TaVN2 (Imm2), (100) surface, 5.8 Å film; MACE-MPA-0 (machine-learned potential); surface energy per unit area 1.88 J/m2
tetragonal lead titanate (P4mm); PBEsol; static k value 78.2; vs lab value: static permittivity = 203 (eps33, constant stress, poled)
PdTiMoS6 (Cm), free-standing 2D crystal, number of layers: 3; r2SCAN+rVV10; DOS near EF (about ±0.2 eV) 0.196 states/eV per atom
RuVO4 (Cmmm), (100) surface plane, slab thickness = 13.0 Å; PBEsol; surface energy per unit area 1.09 J/m2
CSi3O8 (P-4); revPBE; theoretical energy gap 6.93 eV
Si2CGe (P3m1), (11-20) surface plane, slab thickness = 6.8 Å; PBEsol; conduction band minimum below the vacuum level 4.39 eV
HfPt3S3Se5 (Pm), free-standing 2D crystal, number of layers: 2; r2SCAN+D3(BJ) (remark: doubtful); conduction band minimum below the vacuum level 4.93 eV
CsTiI3 (Pm-3m); RPBE; total magnetic moment per atom 0.40 Bohr magnetons per atom
D022 titanium trialuminide, (100) surface plane, slab thickness = 9.5 Å; LDA (remark: doubtful: it includes the strain energy of another functional's geometry); surface energy per unit area 2.16 J/m2
2H-molybdenum ditelluride, free-standing 2D crystal, number of layers: 2; optB88-vdW; conduction band minimum below the vacuum level 4.01 eV; vs lab value: MoTe2 (P63/mmc): electron affinity = 4.14 eV (film, 5.6 nm, UPS valence edge combined with the Tauc gap)
In3AsSb2 (P3m1), (11-20) surface, 6.8 Å film; PBEsol; E_vac − E_VBM 4.72 eV
CoNiSi4 (P4/mmm), (101) surface plane, slab thickness = 9.2 Å; PBEsol; surface energy per unit area 1.52 J/m2